Computed values

InAg3 (Pmmn, #59) by r2SCAN meta-GGA → volume 18 Å^3/atom [experiment: InAg3 (Pm-3m): volume 17.79 Å³/atom (diffraction)]
Ni8Pt2FeMn5 (P-1, #2) by r2SCAN meta-GGA (remark: doubtful) → volume 12 Å^3/atom
scheelite-type VSmO4 by r2SCAN meta-GGA → volume 12 Å^3/atom [experiment: VSmO4 (I41/amd): volume 13.89 Å³/atom (diffraction)]
Pd2B (Pnnm, #58) by GGA-PBEsol → volume 12 Å^3/atom [experiment: volume 12.47 Å³/atom (diffraction)]
ε-Mn4N by r2SCAN meta-GGA → volume 13 Å^3/atom [experiment: volume 11.57 Å³/atom (diffraction)]
PbCo2La2Ge3Si2 (C2, #5) by GGA-PBEsol → volume 19 Å^3/atom
Zn2BeMgTe4 (Pm, #6) by GGA-PBEsol → volume 28 Å^3/atom
Al3ScBa6O12 (Amm2, #38) by rigid-ion Morse (force field) → volume 15 Å^3/atom
Fe4NiAl3 (Cmmm) by EAM (force field) → volume 13 Å^3/atom
BiIn5 (R32, #155) by PET-MAD-S 1.6 (machine-learned potential) → volume 27 Å^3/atom
Sn2Rh4YCa (P-6m2, #187) by r2SCAN meta-GGA → volume 20 Å^3/atom
Mg3ZnSe4 (I-42m) by DFT-LDA → volume 24 Å^3/atom
Ba2Sr2Au4AsP3 (C2) by HSE06 hybrid DFT → volume 25 Å^3/atom
Pd2ZrHfGe4 (P4mm, #99) by GGA-PBEsol → volume 17 Å^3/atom
Mn3Cr2V (P4/mmm, #123) by GGA-PBEsol → volume 11 Å^3/atom
AlGa2Hf2 (Fdd2, #43) by GGA-PBEsol → volume 17 Å^3/atom
Sc2BaS3 (P-3m1, #164) by SevenNet-0 (machine-learned potential) → volume 22 Å^3/atom
AlCu5Ni6 (Immm, #71) by SevenNet-0 (machine-learned potential) → volume 11 Å^3/atom
BiY4Te3 (Cmmm, #65) by r2SCAN meta-GGA → volume 30 Å^3/atom
Sr3AsSb (Pmmn) by r2SCAN meta-GGA → volume 36 Å^3/atom
Nb2TiSi2 (P4/mbm, #127) by PET-MAD-S 1.6 (machine-learned potential) → volume 16 Å^3/atom
IrCs4S2O2 (P-1, #2) by r2SCAN meta-GGA → volume 30 Å^3/atom
Hg2MgTe3 (Cc, #9) by r2SCAN meta-GGA → volume 35 Å^3/atom
MgSr2H6 (P-3m1, #164) by DFT-LDA → volume 11 Å^3/atom